BaCu2O2 (I4_1/amd) by r2SCAN meta-GGA => average volume per atom 16.5 Å^3/atom [expt.: volume 16.48 Å³/atom (diffraction)]
A15 V3Sn, -1.5% uniaxial strain along [110], other dimensions held by r2SCAN meta-GGA => lowest zone-center optical phonon frequency (negative if imaginary) 95.46 1/cm
YCo2SiSb (I4mm) by DFT (PBEsol) (remark: without LO-TO splitting) => highest phonon wavenumber at q = 0 (without LO–TO splitting) 399 1/cm
Cd3ZnS4 (P-43m) by r2SCAN meta-GGA => ΔEf -0.86 eV per atom
ZrTa2Al4 (I4/mmm) by DFT (PBEsol) => elastic stiffness coefficient c44 93.38 GPa, Poisson's ratio (Hill) 0.226, speed of sound (longitudinal, polycrystalline) 5.917 km/s, transverse acoustic velocity vT in polycrystalline form 3.522 km/s, Debye temperature from elastic constants 449.7 K
Ca2ZrSnN4 (P2/m) by DFT (PBEsol) => bulk modulus 160 GPa
Cr6PdPtN2 (Fm-3m) by optB88-vdW => density of states within about 0.2 eV of the Fermi energy 1.391 states/eV per atom
Y6O (P-31m), on the lattice of Sc6O by HSE12 => calculated bandgap energy 0.00 eV
Au3AlGa2Se6 (C2/m) by r2SCAN meta-GGA => me* 0.13 m0
Zn3SSeTe (Cm) by r2SCAN meta-GGA => cell parameter a 13.42 Å, b 4.053 Å, unit-cell edge length c 5.703 Å, density ρ 5.141 g/cm^3, mean nearest-neighbour distance 2.411 Å, mean separation ⟨d⟩ between zinc and its 4 closest neighbors 2.482 Å
Na2H6PtO6 (P-3) by SCAN+rVV10 => average volume per atom 8.5 Å^3/atom [expt.: volume 9.33 Å³/atom (diffraction)]
AlB4N5 (R3m), -1% biaxial strain in the (0001) plane by PET-OMat-S+D3(BJ) (machine-learned potential) => direction-averaged lattice contribution to the thermal conductivity at 300 K 216.5 W/(m K), κ_lat ⊥ c at 300 K 283.3 W/(m K), directionally averaged lattice thermal conductivity at 300 K without isotope scattering 264.4 W/(m K)
MgS2 (Pa-3), +1% biaxial strain in the (001) plane by GW (G0W0 from r2SCAN) (remark: doubtful: the step to a band edge, which was taken from another method's bands, may not hold here) => calculated bandgap energy 4.22 eV
CaMoS4 (I4_1/a) by DFT-LDA => elastic stiffness coefficient c13 38.92 GPa, elastic stiffness coefficient c33 61.51 GPa, elastic stiffness coefficient c44 13.16 GPa, Poisson's ratio (Hill) 0.371, speed of sound (longitudinal, polycrystalline) 4.556 km/s, transverse acoustic velocity vT in polycrystalline form 2.060 km/s
Zr4Al5B3 (P-6m2) by HSE06 hybrid DFT => calculated bandgap energy 0.00 eV
RbLiCl2 (P4/nmm), +2.4% uniaxial strain along [001] by r2SCAN meta-GGA => calculated lowest direct bandgap 5.820 eV
La2Cu (Pnnm) by r2SCAN+SOC => ΔEf 0.09 eV per atom
RbPtO6Cl (P312) by DFT (PBEsol) => bulk modulus 65 GPa
Sr2MgH6 (P-3m1) by PBEsol+D3(BJ) => ΔEf -0.65 eV per atom
AgAu4Sn (F-43m) by HSE06 hybrid DFT => average volume per atom 19.8 Å^3/atom
SrPbSSe (P4/mmm) by DFT (PBEsol) => average volume per atom 27.6 Å^3/atom
MgHgZn2Te4 (P3m1), -3% biaxial strain in the (0001) plane, other dimensions held by PBE0 (remark: without LO-TO splitting) => highest phonon wavenumber at q = 0 (without LO–TO splitting) 298 1/cm
BaLa2O2 (I4/mmm) by r2SCAN meta-GGA => lowest zone-center optical phonon frequency (negative if imaginary) 20.32 1/cm
Sn2Si3C4Ge (P3m1), +1% uniaxial strain along [11-20] by r2SCAN meta-GGA => lowest zone-center optical phonon frequency (negative if imaginary) 73.01 1/cm
Mg4ZnO5 (R-3m), at 3 GPa by PET-MAD-S 1.6 (machine-learned potential) => average volume per atom 9.2 Å^3/atom
LiAgIn2Se2S2 (C2) by DFT (PBEsol) => average volume per atom 24.7 Å^3/atom
NaVCl3 (P6_3/mmc) by MACE-MPA-0 (machine-learned potential) (remark: not the ground state; without LO-TO splitting) => highest phonon wavenumber at q = 0 (without LO–TO splitting) 283 1/cm
KHBr2 (I4/mcm) by SevenNet-0 (machine-learned potential) (remark: without LO-TO splitting) => highest phonon wavenumber at q = 0 (without LO–TO splitting) 637 1/cm
Ru4RhPt (P-6m2) by optPBE-vdW => average volume per atom 14.3 Å^3/atom
Sc3Co2Ga (P4/mmm), -3.6% uniaxial strain along [001], other dimensions held by HSE06 hybrid DFT (remark: doubtful) => E_strained − E_unstrained 12.39 meV per atom
HfSTe (P6_3mc) by rVV10 => average volume per atom 27.2 Å^3/atom
4H-SiC by QSGW => calculated bandgap energy 3.48 eV [expt.: band gap 3.23 eV (4H, approximate)]